First-principles data

At the PET-MAD-S 1.6 (machine-learned potential) level, fluorite-type TiH2 (-2.4% uniaxial deformation along [111]) shows a lowest zone-center optical phonon frequency (negative if imaginary) of 1132 cm⁻¹. According to PBE0, Cu2FeSiTe4 (Fmm2, no. 42) has a magnetization M of 0.00 Bohr magnetons per atom. At the SevenNet-l3i5 (machine-learned potential) level, RbNbSe3 (Amm2, no. 38) (remark: without LO-TO splitting) shows a highest-frequency Γ mode without LO–TO splitting of 263 cm⁻¹. At the PBE level, thiospinel CoNi2S4 (Fd-3m) (+1% biaxial strain in the (100) plane) shows a ρ of 4.825 g/cm^3, a ⟨d_NN⟩ of 2.189 Å, a distance from cobalt to the closest atom in its first coordination shell of 2.144 Å, a distance from Co to its farthest first-shell neighbor of 2.150 Å and a relative change in the (100) interplanar spacing of -0.947 %. At the PBE level, TaAg3 (Pm-3m, no. 221) (-3% uniaxial deformation along [111]) shows a volume per atom of 17.9 A^3/atom. At the MACE-MPA-0 (machine-learned potential) level, YSc2InN4 (I-4m2, no. 119) shows a Voigt–Reuss–Hill shear modulus of 123.7 GPa, a Hill Young's modulus E_H of 302.5 GPa, an elastic stiffness constant C11 of 342.8 GPa, an elastic stiffness constant C12 of 100.5 GPa, an elastic stiffness constant C13 of 111.9 GPa and an elastic stiffness constant C33 of 305.4 GPa. At the PBEsol level, Ga4AlBAs6 (Cm, no. 8) shows a volume per atom of 21.1 A^3/atom. According to HSE06, half-Heusler TaFeSb (+3% uniaxial deformation along [110]) has a theoretical band gap of 1.66 eV. As measured, unstrained TaFeSb (F-43m) has a band gap of 0.53 eV (room-temperature FTIR reflectance). According to revPBE, a 2D form of ZrPtS2Se2 (+3% in-plane uniaxial strain perpendicular to the shortest lattice vector, other dimensions fixed) (remark: doubtful) has a CBM depth below vacuum of 4.73 eV. At the PBE level, RuPtNi4Si6 (I-42m) shows a theoretical band gap of 0.00 eV. At the r2SCAN level, MoReS3Se (P3m1, no. 156) ((0001) plane strained biaxially by +3.6%) shows a magnetization M of 0.13 Bohr magnetons per atom. According to r2SCAN, CrSBr (Pmmn, no. 59) has a magnetization M of 1.00 Bohr magnetons per atom. When it is measured, the saturation moment per atom is 0.9167 μB (orthorhombic layered van der Waals, single crystal, in a saturating field, magnetization). At the GFN1-xTB (tight binding) level, SiGeC2 (P-6m2) (-2.25% biaxial strain in the (10-10) plane, other dimensions held) shows an E_strain of 11.78 meV/atom and a ⟨σ_∥⟩ (tension positive) of -4.779 GPa. At the HSE06@PBE level, Si2GeO6 (C222, no. 21) ((001) in-plane biaxial strain of -2.4%, no out-of-plane cell relaxation) shows a theoretical lowest direct band-gap energy E_dir of 6.629 eV. At the PBEsol level, gamma-MgH2 (Pbcn) (started as Pca21) shows a theoretical lowest direct band-gap energy E_dir of 3.516 eV. At the PBE level, ordered Cd0.125Hg0.125Zn0.75S (P3m1, no. 156) ([11-20]–[1-100] shear strain: +4.5%) shows a m_e* of 0.17 mₑ.